Calculated properties

[DFT (r2SCAN)] PdPtY6Zn4 (space group Pmmm, No. 47), superlattice, 1/1 stacking: crystal density = 6.863 g/cm3, average nearest-neighbor distance = 3.035 Å, unit-cell edge length a = 3.549 Å, lattice parameter b = 7.101 Å, unit cell dimension c = 10.53 Å, mean nearest-neighbour (NN) distance of palladium for a coordination number of 8 = 3.038 Å
[DFT (r2SCAN)] BaMgNSrZn (space group Pmmm, No. 47), superlattice, 3/3 stacking: crystal density = 4.218 g/cm3, average nearest-neighbor distance = 2.634 Å, unit-cell edge length a = 4.139 Å, lattice parameter b = 5.542 Å, unit cell dimension c = 16.92 Å, mean nearest-neighbour (NN) distance of barium for a coordination number of 2 = 2.858 Å
[DFT (r2SCAN)] Co3Ir2Ni3 (space group Pmn21, No. 31), superlattice, 2/2 stacking: crystal density = 13.04 g/cm3, average nearest-neighbor distance = 2.501 Å, unit-cell edge length a = 8.205 Å, lattice parameter b = 5.229 Å, unit cell dimension c = 4.378 Å, mean nearest-neighbour (NN) distance of cobalt for a coordination number of 12 = 2.553 Å
[DFT (r2SCAN)] Au2Cd2ScY (space group P4/mmm, No. 123), superlattice, 1/1 stacking: crystal density = 9.936 g/cm3, average nearest-neighbor distance = 3.003 Å, unit-cell edge length a = 3.683 Å, unit cell dimension c = 9.271 Å, mean nearest-neighbour (NN) distance of scandium for a coordination number of 10 = 3.019 Å, mean nearest-neighbour (NN) distance of yttrium for a coordination number of 10 = 3.081 Å
[DFT (r2SCAN)] Al5Mo (space group P6322, No. 182): crystal density = 4.222 g/cm3, average nearest-neighbor distance = 2.738 Å, unit-cell edge length a = 4.873 Å, unit cell dimension c = 8.831 Å, mean nearest-neighbour (NN) distance of molybdenum for a coordination number of 12 = 2.774 Å; vs observed: a = 4.912, c = 8.86 Å (diffraction); Al5Mo (phase not stated): density = 3.981 g/cm³ (X-ray)
[DFT (PBEsol)] Cs2Zn2AsP (space group P-3m1), 2 + 2 superlattice: crystal density = 4.849 g/cm3, average nearest-neighbor distance = 2.843 Å, unit-cell edge length a = 4.155 Å, unit cell dimension c = 23.02 Å, mean nearest-neighbour (NN) distance of arsenic for a coordination number of 3 = 2.399 Å, mean nearest-neighbour (NN) distance of phosphorus for a coordination number of 3 = 2.399 Å
[DFT (r2SCAN)] Cu2Ga3Sc (space group P6/mmm, No. 191): crystal density = 6.876 g/cm3, average nearest-neighbor distance = 2.573 Å, unit-cell edge length a = 5.156 Å, unit cell dimension c = 3.999 Å, mean nearest-neighbour (NN) distance of gallium for a coordination number of 8 = 2.535 Å
[DFT (r2SCAN)] ZrTiTaVN2 (space group Pma2), 2 + 2 superlattice: crystal density = 8.616 g/cm3, average nearest-neighbor distance = 2.071 Å, unit-cell edge length a = 4.537 Å, lattice parameter b = 9.019 Å, unit cell dimension c = 7.516 Å, mean nearest-neighbour (NN) distance of titanium for a coordination number of 5 = 2.195 Å
[DFT (PBEsol)] Co3Ni3Pt2 (space group Pmmn), 2 + 2 superlattice: crystal density = 13.22 g/cm3, average nearest-neighbor distance = 2.534 Å, unit-cell edge length a = 3.596 Å, lattice parameter b = 7.185 Å, unit cell dimension c = 7.224 Å, mean nearest-neighbour (NN) distance of cobalt for a coordination number of 12 = 2.541 Å
[DFT (r2SCAN)] Nb2SeS (space group Pmm2), 3 + 3 superlattice: crystal density = 7.363 g/cm3, average nearest-neighbor distance = 2.561 Å, unit-cell edge length a = 3.364 Å, lattice parameter b = 3.395 Å, unit cell dimension c = 17.58 Å, mean nearest-neighbour (NN) distance of sulfur for a coordination number of 6 = 2.543 Å
[DFT (PBEsol)] GdInO3 (space group P3m1), 1 + 1 superlattice: crystal density = 8.106 g/cm3, average nearest-neighbor distance = 2.230 Å, unit-cell edge length a = 3.592 Å, unit cell dimension c = 5.868 Å, mean nearest-neighbour (NN) distance of gadolinium for a coordination number of 7 = 2.370 Å, mean nearest-neighbour (NN) distance of indium for a coordination number of 7 = 2.332 Å
[DFT (r2SCAN)] La2PdPtGa2N2 (space group P-4m2), 1 + 1 superlattice: crystal density = 8.799 g/cm3, average nearest-neighbor distance = 2.180 Å, unit-cell edge length a = 3.953 Å, unit cell dimension c = 9.019 Å, mean nearest-neighbour (NN) distance of platinum for a coordination number of 8 = 2.640 Å, mean nearest-neighbour (NN) distance of palladium for a coordination number of 8 = 2.640 Å